First-principles data

Crystal  Symmetry  System  Method  Remark  Result  expt.
GaAl2Sb2As  #44  (100) slab, 8.6 Å thick film  PBE  -  electron affinity 4.0 eV  -
In2GaSb3  P3m1  Si substituting for In (site 2 of 4), 8.33% Si  PBE  -  lattice constant a 4.589 Å; lattice constant c 22.23 Å; mean distance from the doped site to its 4 nearest neighbours 2.652 Å; change in volume per atom -0.812 %  -
In2Al3P2As3  R3m  (11-20) surface, 8.1 Å film  PBEsol  -  calculated band gap 1.2 eV  -
LiTlGe  #186  -  PBE  doubtful: it includes the strain energy of another functional's geometry  energy of formation 0.0 eV per atom  -
roquesite (copper indium sulfide)  -  manganese on the copper site (Mn(Cu)), sublattice concentration 1/8  PBE  -  lattice constant a 5.605 Å; lattice constant c 11.28 Å; mean distance from the doped site to its 4 nearest neighbours 2.393 Å; change in volume per atom 1.718 %  -
Zr4S2Se3Te3  #156  iodine on the tellurium site (I(Te)) (site 3 of 3), sublattice concentration 1/9  r2SCAN  -  net spin moment of the cell 0.915 μB; largest spin moment on one atom 0.131 μB  -
WSSe  P-6m2  neutral S vacancy (site 2 of 2), 36-atom cell  PBE+D3(BJ)  -  calculated widest gap near the Fermi level 0.435 eV; calculated gap between filled and empty levels 0.435 eV  WSSe (P3m1): optical gap = 1.84 eV (film, 1 layer, photoluminescence band centre)
Sn3MgO4  P-1  -  PBEsol  -  volume 17 Å³ per atom  -
HfZr  P-6m2  (11-20) surface, 7.9 Å film  PBEsol  -  work function 3.2 eV  -
Mg3CdO4  #215  -  MACE-MPA-0+D3(BJ) (machine-learned potential)  -  volume 13 Å³ per atom  -
GaBAl6N8  #6  -  PBEsol  -  volume 10 Å³ per atom  -
TaMoS3Te  #156  neutral vacancy on the tantalum sublattice (V(Ta)), 24 atoms/cell  PBE+D3(BJ)  -  density of states within about 0.4 eV of the Fermi level 0.384 states/eV per atom  -
B11 TiAg  P4/nmm  Au substituting for Ag, 1 in 16  LAK  -  density of states within about 0.4 eV of the Fermi level 0.488 states/eV per atom  -
ZB gallium(III) arsenide  -  (110) slab, 4.0 Å thick film  LDA  -  electron affinity 3.8 eV  electron affinity = 4.07 eV (single crystal, (110) face, photoelectric threshold minus gap)
Ge2Si  #31  (100) slab, hydrogen-terminated film, 5.9 Å thick  LDA  -  electron affinity 3.4 eV  -
KTiS2  #166  (11-20) slab, 5.5 Å thick film  PBE  -  mean distance to the nearest neighbour 2.575 Å; distance between the film's outermost nuclei 4.741 Å; shortest distance between two atoms 2.336 Å  -